Computed values

Bi4Pb7Se13 in C2/m was studied in vdW-DF-cx, where its volume equals 28.8 Å3/atom. When it is measured, the volume is 28.80 Å³/atom (300 K, diffraction). rutile MnF2 was studied in DFT (PBE), where its compressional wave velocity vp equals 5.62 km/s, its transverse sound speed cT equals 2.67 km/s and its Debye characteristic temperature equals 366 K. In the lab, it shows a longitudinal speed of sound of 5.738 km/s (rutile, 298 K, isotropic Hill average from single-crystal elastic constants, resonance), a transverse speed of sound of 2.804 km/s (rutile, 298 K, isotropic Hill average from single-crystal elastic constants, resonance) and a Debye temperature of 392.4 K (rutile, 293 K, from elastic constants, Hill average of single-crystal constants, pulse ultrasonic). monoclinic Cu2GeS3 was studied in DFT (r2SCAN), where its enthalpy of formation equals -0.41 eV per atom. Measurements on it find a formation enthalpy of -213.7 kJ/mol (298 K, EMF with Cu4RbCl3I2 solid electrolyte). lead hexaferrite (Fe12PbO19) was studied in DFT (r2SCAN), where its a-axis lattice constant equals 5.865 Å and its unit-cell edge length c equals 22.990 Å. Measurements on it find a = 5.9, c = 23.09 Å (magnetoplumbite, 298 K). Within BEEF-vdW, Zn3P2S8 in P-4n2 is found to have an a-axis lattice constant of 7.941 Å and a unit-cell edge length c of 9.240 Å. Experimentally, Zn3P2S8 (P-4n2) has a = 7.823, c = 9.053 Å (diffraction). Na2ZnGe2S6 in Cc was studied in rVV10, where its a-axis lattice constant equals 7.230 Å, its lattice parameter b equals 12.479 Å, its unit-cell edge length c equals 11.583 Å and its β angle equals 99.79 deg. Rb2TeI6 in Fm-3m (on the r2SCAN+rVV10 structure) was studied in r2SCAN0, where its theoretical Eg (direct) equals 2.79 eV. Within OFR2, Cr2HgSe4 in Fd-3m is found to have an enthalpy of formation of -0.57 eV per atom. Within revPBE, Zn2Te3O8 in C2/c (remark: it relaxed far from the starting structure) is found to have a static k value of 13.4. Measurements on Zn2Te3O8 (C2/c) find a static permittivity of 16.2 (polycrystal, microwave measurement). half-Heusler SnPtHf was studied in DFT (PBE), where its a-axis lattice constant equals 6.387 Å. In experiments on it, a = 6.31 Å (diffraction). Within revPBE, monoclinic Ga2S3 is found to have an enthalpy of formation of -0.63 eV per atom. Experimentally, Ga2S3 (Cc) has a formation enthalpy of -516 kJ/mol (298 K, thermochemical tables). scheelite-type NaIO4 was studied in PBE+D3, where its enthalpy of formation equals -0.68 eV per atom. In the lab, it shows a formation enthalpy of -429.3 kJ/mol (298.15 K). monoclinic WO2 was studied in HSE06, corrected for spin-orbit coupling, where its theoretical band gap equals 0.00 eV. Within DFT (PBE), PrB6 in Pm-3m is found to have an enthalpy of formation of -0.48 eV per atom. Within optB88-vdW, In2Zn2S5 in R3m is found to have an enthalpy of formation of -0.67 eV per atom. Within r2SCAN+D4, orthorhombic Fe2CuS3 is found to have an elastic constant C33 of 112 GPa, an elastic constant C44 of 25.7 GPa and an elastic constant C66 of 18.9 GPa. TiOCl in Pmmn was studied in LAK, where its volume equals 17.4 Å3/atom. As measured, TiOCl (Pmmn) has a volume of 17.14 Å³/atom (diffraction). monoclinic GeP in C2/m (at the r2SCAN+rVV10 geometry) was studied in QSGW, where its theoretical Eg (direct) equals 1.55 eV. Experiment gives GeP (C2/m) a band gap of 0.9 eV. CsSCN in Pnma was studied in HSEsol, where its compression modulus equals 13 GPa. When CsSCN (Pnma) is measured, the bulk modulus is 13.2 GPa (adiabatic). Within DFT (PBEsol), Nb2C in Pnma is found to have an a-axis lattice constant of 10.866 Å, a lattice parameter b of 3.074 Å and a unit-cell edge length c of 4.948 Å. pyrochlore Zr2Nd2O7 was studied in PBE0 (remark: without LO-TO splitting), where its highest Γ-point phonon frequency equals 763 cm⁻¹. Within B3LYP, W2BiSmO9 in Pnma (remark: 4f levels left out) is found to have a theoretical Eg (direct) of 4.74 eV. beta-HfB2O5 was studied in DFT (PBE), where its compression modulus equals 218 GPa. Experimentally, it has a bulk modulus of 223 GPa (single crystal, synchrotron single-crystal X-ray diffraction in a diamond anvil cell). Within r2SCAN+rVV10, KCl is found to have a highest zone-center phonon frequency with LO-TO splitting of 218 cm⁻¹ and a wavenumber of the LO mode at the zone centre of 218 cm⁻¹. When KCl (Fm-3m) is measured, the zone-centre LO phonon is 212 cm⁻¹ (NaCl structure, electric-field-induced Raman). rock salt KF was studied in MS2 (remark: without LO-TO splitting), where its highest Γ-point phonon frequency equals 184 cm⁻¹. When it is measured, the highest zone-centre phonon is 185.8 cm⁻¹. Within DFT (PBEsol), inverse spinel Fe2NiO4 in Imma is found to have an enthalpy of formation of -1.17 eV per atom. Measurements on Fe2NiO4 (trevorite, Fd-3m) find a formation enthalpy of -258.1 kcal/mol. Within r2SCAN+rVV10, L12 PdCu3 in Pm-3m is found to have a cohesive energy E_coh of 4.31 eV per atom. Mn3Sn in P63/mmc was studied in DFT (r2SCAN), where its volume equals 16.8 Å3/atom. In experiments on it, the volume is 15.77 Å³/atom (diffraction). V2GeC MAX phase was studied in PBE0 (remark: without LO-TO splitting), where its highest Γ-point phonon frequency equals 684 cm⁻¹. InBa3S4Cl in I4/mcm was studied in optB88-vdW, where its enthalpy of formation equals -1.99 eV per atom. Within LAK, srebrodolskite (Fe2Ca2O5) is found to have a volume of 12.6 Å3/atom. In the lab, it shows a volume of 12.46 Å³/atom (300 K, diffraction). alpha-KHF2 in I4/mcm was studied in PBE+D3 (remark: the highest of several in any direction), where its wavenumber of the LO mode at the zone centre equals 1762 cm⁻¹.